Calculated properties

HSE predicts that RbAcS2 (space group P63/mmc) has a computed band gap of 3.79 eV. r²SCAN predicts that Zr₅Pb (space group P6̄2m, no. 189) has a computed band gap of 0.00 eV. Experiment gives VO2 (P21/c) a volume of 9.79 Å³/atom (diffraction). GGA-PBE gives VO2 (space group Pa-3) an average volume per atom of 9.2 Å^3/atom. GGA-PBE predicts that SrLa₂Pt₃Bi₄ (space group I4̄2d, no. 122) has a computed band gap of 0.00 eV. HSEsol gives KAuS₂ (space group P4/mbm, no. 127) a computed band gap of 2.04 eV. r2SCAN+rVV10 gives InSbTe₂ (space group R3̄m, no. 166) a magnetization M of 0.00 μB per atom. r2SCAN+rVV10 gives Bi₂ScTe₃Cl₃ (space group R3̄, no. 148) a ρ of 5.48 g cm⁻³ and an atomization energy per atom of 3.46 eV/atom. r²SCAN gives Cr2V3Se6 (space group R-3) an average volume per atom of 19.0 Å^3/atom. HSE predicts that Na₂CuSb (space group Cmcm, no. 63) has a magnetization M of 0.00 μB per atom. As measured, Ba2CaWO6 (I4/m) has a band gap of 3.6 eV (powder, diffuse reflectance). GGA-PBE predicts that cubic barium calcium tungstate has a computed lowest direct bandgap of 2.88 eV. r²SCAN gives NaCaScF₆ (space group P6̄, no. 174) a magnetization M of 0.00 μB per atom. GGA-PBE gives TlBeF3 (space group Pm-3m) an average volume per atom of 11.9 Å^3/atom. r²SCAN gives OsTa3S6 (space group P6322) a magnetization M of 0.00 μB per atom. the Bethe-Salpeter equation (on r2SCAN's bands) predicts that Li₂BeP₄O₁₂ (space group P4̄2₁c, no. 114) has a BSE-calculated electron–hole binding energy of the lowest-lying spin-singlet exciton of 1.523 eV, an energy separation from S1 to the first bright excitonic state of 726 meV, an energy of the first non-dark singlet exciton relative to the lowest singlet of 0.000 meV, a total oscillator strength per unit volume of the lowest-energy bright exciton of 0.28 per nm³, a polarization-maximized oscillator strength of the lowest bright excitonic transition of 0.4 per nm³ and an energy of the lowest singlet exciton relative to the lowest triplet of 245.4 meV. r²SCAN gives GdScAl₂ (space group Fm3̄m, no. 225) a ΔEf of -0.41 eV/atom. r2SCAN+rVV10 predicts that NaAgS (space group F4̄3m, no. 216) has an average volume per atom of 20.2 Å^3/atom. GGA-PBE gives NbIrB (space group Pnma, no. 62) a ΔEf of -0.59 eV/atom. r²SCAN gives TiTa4N5 (space group R-3m) an average volume per atom of 10.5 Å^3/atom. r2SCAN+U+V (U and V by linear response) predicts that Ni₂Mn₃F₁₀ (space group C2/m, no. 12) (element: Mn) has a largest atomic magnetic moment from r²SCAN+U+V of 4.29 μB. r²SCAN predicts that CsMnP (space group P4/nmm, no. 129) has an energy relative to the most stable decomposition products of -102 meV atom⁻¹. r²SCAN gives BaLaMgTaO₆ (space group I4̄, no. 82) a computed band gap of 4.48 eV. r²SCAN gives RbOsOF₄ (space group P4/m, no. 83) a computed lowest direct bandgap of 1.31 eV. r²SCAN gives Cs₅Rb₂Ni₂F₁₁ (space group I4/mmm, no. 139) a ΔEf of -2.74 eV/atom. In experiments on BaAlF5 (α, orthorhombic, P212121), the density is 4.53 g/cm³ (powder). r²SCAN gives barium pentafluoroaluminate (space group P2₁, no. 4) a ρ of 4.64 g cm⁻³, an energy relative to the most stable decomposition products of -2 meV atom⁻¹ and an atomization energy per atom of 5.50 eV/atom. r²SCAN predicts that K2HgS2 (space group I4/mmm) has a ρ of 3.36 g cm⁻³, an energy relative to the most stable decomposition products of -59 meV atom⁻¹ and an atomization energy per atom of 2.63 eV/atom. r²SCAN predicts that Sr4GeSb4 (space group P-43n) has a magnetization M of 0.00 μB per atom. r²SCAN predicts that TaPb₂ (space group I4/mmm, no. 139) has a ρ of 12.03 g cm⁻³, an atomization energy per atom of 3.73 eV/atom and a DOS(EF) of 0.28 per eV per atom. r²SCAN gives TaNiBe (space group Cmcm) a magnetization M of 0.25 μB per atom. GGA-PBE gives rock-salt ZrS (space group Fm-3m) a magnetization M of 0.00 μB per atom. r2SCAN0 gives LiSAF (space group F4̄3m, no. 216) a magnetization M of 0.00 μB per atom. r²SCAN gives Ba₂TiReO₆ (space group P4/mmm, no. 123) an average volume per atom of 12.9 Å^3/atom. r2SCAN+U gives TlCrO₃ (space group Pnma, no. 62) a magnetization M of 0.00 μB per atom.